Computed values

Within LDA, Cr2OSBr2 (Pmmn) (at p = 0.5 GPa) is found to have a largest spin moment on one atom of 3.262 μB.
CuP2MoSe6 (C2/c) was studied in optPBE-vdW, where its largest spin moment on one atom equals 2.163 μB.
elpasolite Cs2KCrF6 was studied in MS-B86bl, where its largest spin moment on one atom equals 2.866 μB.
ordered Ba0.5Sr0.5Co2O4 (P-3) (-3% uniaxial strain parallel to [0001]) was studied in BLYP, where its largest spin moment on one atom equals 2.143 μB.
Within HSE06, CoNi5O8 (F-43m) (ε_biax = +2% in the (111) plane) (remark: doubtful: the run may have ended in a false, metastable or unconverged electronic or spin state) is found to have a largest spin moment on one atom of 2.468 μB.
CsCrSb2S7 (C2) (UUD spin structure) was studied in SCAN0, where its largest spin moment on one atom equals 2.978 μB.
Within r2SCAN+SOC, VSe (P63/mmc) (remark: not the ground state) is found to have a largest spin moment on one atom of 2.660 μB and a largest orbital moment on one atom, in size of 0.019 μB.
Experimentally, FeAsO4 (P21/c) at ambient pressure has an ordered moment of 4.01 μB (for Fe, 4.2 K, time-of-flight neutron powder diffraction). FeAsO4 (I41/a) (at 6 GPa) was studied in HSE06, where its largest spin moment on one atom equals 4.226 μB.
UAuSb2 (P4/nmm) (+2% biaxial strain in the (001) plane) was studied in HSEsol (remark: doubtful: the result may have an error that comes from the set-up or the analysis), where its largest spin moment on one atom equals 2.262 μB.
Within HLE17, RbFeO6I (P312) (at 5 GPa) is found to have a largest spin moment on one atom of 1.962 μB.
Within LMBJ, MgMnSe2 (P-4m2) (at p = 3 GPa) is found to have a largest spin moment on one atom of 4.226 μB.
Within WC, CuAlF6 (P-3) (remark: doubtful) is found to have a largest spin moment on one atom of 0.910 μB.